First-principles data

We ran DD-r2SCANH on orthorhombic BaSiO3 (pressurized to 3 GPa) and found that its theoretical energy band gap is 8.36 eV.

When Pt2NiCo3 in C2/m is calculated with r2SCAN, the theoretical energy band gap is 0.00 eV.

When MgCdS2 in P-4m2 is calculated with r2SCAN+SOC, the theoretical energy band gap is 2.60 eV.

When SrVF6 in R-3m (spins alternating (10-11) planes) is calculated with B3LYP, the theoretical energy band gap is 3.40 eV.

When TiMoMgC in P6_3mc is calculated with HSE06, the theoretical energy band gap is 0.00 eV.

We ran HSE06 on Cd2WVN4 in P-6m2 and found that its theoretical energy band gap is 0.00 eV.

We ran r2SCAN on Zr5Tl in Amm2 and found that its theoretical energy band gap is 0.00 eV.

When Sr3PtIn3Sn2 in P-62m (uniaxially strained by -1% along [0001]) is calculated with PBEsol, the theoretical energy band gap is 0.00 eV.

When Nb2In in Cmcm is calculated with HSE06, the theoretical energy band gap is 0.00 eV.

Measurements on unstrained As2S2Se (amorphous) find an optical gap of 1.79 eV (298 K, photon energy where absorption coefficient is about 8 cm-1, optical transmission). We ran rev-vdW-DF2 on As2S2Se in R3m (biaxially strained by +0.5% in the (0001) plane) and found that its theoretical energy band gap is 0.56 eV.

When SnPtS4 in Imma is calculated with MVS, the theoretical energy band gap is 1.31 eV.

When FeSi2 (orthorhombic β, Cmce) is measured, the band gap is 0.85 eV (298 K, direct). When CaF2-type FeSi2 is calculated with PBEsol+SOC, the theoretical energy band gap is 0.00 eV.

When GaSb2Se in C2/m is calculated with LDA (remark: doubtful: the gap is so narrow that the bands may be crossed or inverted), the theoretical energy band gap is 0.06 eV.

Experiment gives ZnSb2O6 (P42/mnm) a band gap of 3.31 eV (single crystal, 295 K, UV-vis absorption edge). When ZnSb2O6 in P-31m is calculated with PBEsol+SOC, the theoretical energy band gap is 1.36 eV.

When Li2Ni3As in R-3m is calculated with AM05, the theoretical energy band gap is 0.00 eV.

We ran GAM on AgNi2IO6 in R3 (biaxially strained by -2% in the (0001) plane) (remark: not the ground state) and found that its theoretical energy band gap is 0.32 eV.

We ran PBEsol on Al3N2P in Cmc21 and found that its theoretical energy band gap is 2.40 eV.

When LaFeCuAl5 in Imm2 is calculated with optB88-vdW, the theoretical energy band gap is 0.00 eV.

When Ga2In2B2AsSb5 in Pmm2 (pressurized to 3 GPa) is calculated with HSE06, the theoretical energy band gap is 0.48 eV.

Experiment gives unstrained MgSiO3 (enstatite, Pbca) a band gap of 8.8 eV (300 K, normal-incidence specular reflectance). We ran LDA on MgSiO3 ilmenite (-4.5% [1-100] uniaxial strain, lateral dimensions fixed) and found that its theoretical energy band gap is 6.65 eV.

We ran optPBE-vdW on TlSe-type InGaSe2 in I4/mcm (+2.4% biaxial strain in the (001) plane) (remark: doubtful: the gap is so narrow that the bands may be crossed or inverted) and found that its theoretical energy band gap is 0.10 eV.

When InGa3Al2N6 in C222 (-2% biaxial strain in the (001) plane) is calculated with HSE06, the theoretical energy band gap is 3.11 eV.

We ran HSE06 on spinel Ni2GeO4 (pressurized to 7.5 GPa) and found that its theoretical energy band gap is 4.05 eV.

When Hf2TiSiO8 in P2/m (pressurized to 3 GPa) is calculated with SCAN0, the theoretical energy band gap is 4.85 eV.